Simulation summary

[DFT (PBE)] Cd3Hg2S4Se (R3m), In substituting for Hg (next to 4 S), 12.5% In: lattice parameter along the a axis = 4.264 angstrom, c-axis lattice parameter = 51.99 angstrom, mean distance between the dopant and its 4 nearest neighbours = 2.545 angstrom, volumetric strain based on volume per atom = 0.759 %
[r2SCAN meta-GGA] Ge₂HfS₂Zr (P4mm), Si substitutional on Ge (Si_{Ge}), 12.5% Si: lattice parameter along the a axis = 3.611 angstrom, c-axis lattice parameter = 8.020 angstrom, mean distance between the dopant and its 8 nearest neighbours = 2.676 angstrom, volumetric strain based on volume per atom = -0.542 %
[DFT-LDA] thenardite (Na₂O₄S): lattice parameter along the a axis = 5.755 angstrom, cell parameter along the b axis = 9.539 angstrom, c-axis lattice parameter = 12.06 angstrom, crystal density = 2.851 g/cm^3, mean NN distance = 1.707 angstrom, minimum atomic pair distance r_min = 1.482 angstrom [lab value: a = 5.868, b = 9.829, c = 12.302 Å (diffraction, on the paper's own axes), density = 2.7 g/cm³ (thenardite, specific gravity)]
[DFT (PBE)] HgSe (P3₂21): lattice parameter along the a axis = 4.585 angstrom, c-axis lattice parameter = 9.979 angstrom
[DFT (PBE)] zinc-blende NbN (F-43m): lattice parameter along the a axis = 4.764 angstrom, crystal density = 6.568 g/cm^3, mean NN distance = 2.063 angstrom, minimum atomic pair distance r_min = 2.063 angstrom [lab value: NbN (phase not stated): density = 8.4 g/cm³ (298 K)]
[DFT (PBE)] N₄Si₃ (P1): lattice parameter along the a axis = 5.663 angstrom, cell parameter along the b axis = 7.811 angstrom, c-axis lattice parameter = 7.810 angstrom
[r2SCAN+D3(BJ)] 2H-WS2 (P63/mmc), V substituting for W, 1 in 8: lattice parameter along the a axis = 3.176 angstrom, c-axis lattice parameter = 12.20 angstrom, mean distance between the dopant and its 6 nearest neighbours = 2.353 angstrom, volumetric strain based on volume per atom = -1.104 %
[DFT (PBEsol)] CuKS₄Y₂ (Cmcm), As substitutional on S (As_{S}) (next to 4 Y), 1 in 16: lattice parameter along the a axis = 3.913 angstrom, cell parameter along the b axis = 13.38 angstrom, c-axis lattice parameter = 13.54 angstrom, mean distance between the dopant and its 4 nearest neighbours = 2.830 angstrom, volumetric strain based on volume per atom = 0.962 %
[DFT (PBE)] hexagonal close-packed Zn: lattice parameter along the a axis = 2.633 angstrom, c-axis lattice parameter = 5.116 angstrom, crystal density = 7.071 g/cm^3, mean NN distance = 2.633 angstrom, minimum atomic pair distance r_min = 2.633 angstrom [lab value: a = 2.664, c = 4.945 Å (hcp), density = 7.14 g/cm³ (hcp, 293 K)]
[DFT (PBEsol)] Al3As2Sb (Cm), Se substituting for Sb, 1 in 5: lattice parameter along the a axis = 7.098 angstrom, cell parameter along the b axis = 12.34 angstrom, c-axis lattice parameter = 4.110 angstrom, mean distance between the dopant and its 4 nearest neighbours = 2.572 angstrom, volumetric strain based on volume per atom = -1.659 %
[DFT-LDA] AlIn₃O₆ (R3), Sn substitutional on In (Sn_{In}) (site 1 of 3), 1 in 12: lattice parameter along the a axis = 5.309 angstrom, c-axis lattice parameter = 13.92 angstrom, mean distance between the dopant and its 6 nearest neighbours = 2.104 angstrom, volumetric strain based on volume per atom = 0.515 %
[DFT (PBE)] Au₃Cu₄InSn₄ (P4mm): lattice parameter along the a axis = 4.300 angstrom, c-axis lattice parameter = 12.67 angstrom
[r2SCAN meta-GGA] O₈Sn₃Zn₂ (P6₃mc): lattice parameter along the a axis = 6.263 angstrom, c-axis lattice parameter = 9.312 angstrom
[DFT (PBEsol)] CNb₃P₂ (R32), Se substitutional on P (Se_{P}), 1 in 8: lattice parameter along the a axis = 5.618 angstrom, c-axis lattice parameter = 9.464 angstrom, mean distance between the dopant and its 6 nearest neighbours = 2.527 angstrom, volumetric strain based on volume per atom = 0.875 %
[DFT (PBEsol)] γ-F₂Sn (P4₁2₁2): lattice parameter along the a axis = 5.050 angstrom, c-axis lattice parameter = 8.246 angstrom, crystal density = 4.950 g/cm^3, mean NN distance = 2.107 angstrom, minimum atomic pair distance r_min = 2.107 angstrom [lab value: F2Sn (C2/c): density = 4.85 g/cm³ (293 K)]
[DFT (PBEsol)] GeSi5 (Pmma), As substituting for Si (site 2 of 5), 1 in 40: lattice parameter along the a axis = 3.879 angstrom, cell parameter along the b axis = 3.890 angstrom, c-axis lattice parameter = 16.36 angstrom, mean distance between the dopant and its 4 nearest neighbours = 2.460 angstrom, volumetric strain based on volume per atom = 0.080 %
[DFT (PBE)] BP (I4̄m2), Ge substitutional on B (Ge_{B}), under +1.5% of biaxial strain in the (001) plane, 1 in 16: lattice parameter along the a axis = 3.264 angstrom, c-axis lattice parameter = 4.584 angstrom, mean distance between the dopant and its 4 nearest neighbours = 2.246 angstrom, volumetric strain based on volume per atom = 1.446 %
[DFT (PBE)] C₂Hf₃N₂Ti (P4mm): lattice parameter along the a axis = 3.217 angstrom, c-axis lattice parameter = 9.055 angstrom
[DFT (PBE)] Gd₂O₂Se (P3̄m1): lattice parameter along the a axis = 3.907 angstrom, c-axis lattice parameter = 6.913 angstrom, crystal density = 7.733 g/cm^3, mean NN distance = 2.460 angstrom, average bond length from Se to its 6 closest atoms = 3.017 angstrom [lab value: a = 3.873, c = 6.854 Å (hexagonal La2O3 type)]
[DFT (PBE)] Bi₂ClLuO₄ (P4/mmm), S substitutional on Cl (S_{Cl}), 1 in 4: lattice parameter along the a axis = 3.848 angstrom, c-axis lattice parameter = 8.968 angstrom, mean distance between the dopant and its 20 nearest neighbours = 3.592 angstrom, volumetric strain based on volume per atom = -1.153 %
[DFT (PBEsol)] Ga₂NbSb₂Sc (Pm): lattice parameter along the a axis = 3.937 angstrom, cell parameter along the b axis = 3.924 angstrom, c-axis lattice parameter = 7.780 angstrom, crystal density = 7.438 g/cm^3, mean NN distance = 2.801 angstrom, average bond length from Ga to its 6 closest atoms = 2.804 angstrom
[DFT (PBEsol)] w-BN, Zn substituting for B, 1 in 24: lattice parameter along the a axis = 2.571 angstrom, c-axis lattice parameter = 4.250 angstrom, mean distance between the dopant and its 4 nearest neighbours = 1.833 angstrom, volumetric strain based on volume per atom = 3.327 %
[PBE+D3(BJ)] HfNbS₄ (P2/m): lattice parameter along the a axis = 5.725 angstrom, cell parameter along the b axis = 3.440 angstrom, c-axis lattice parameter = 5.995 angstrom, crystal density = 5.621 g/cm^3, mean NN distance = 2.485 angstrom, β (conventional cell) = 90.16 degrees
[r2SCAN meta-GGA] CdMg₂O₄Zn (Amm2): lattice parameter along the a axis = 3.323 angstrom, cell parameter along the b axis = 7.875 angstrom, c-axis lattice parameter = 8.216 angstrom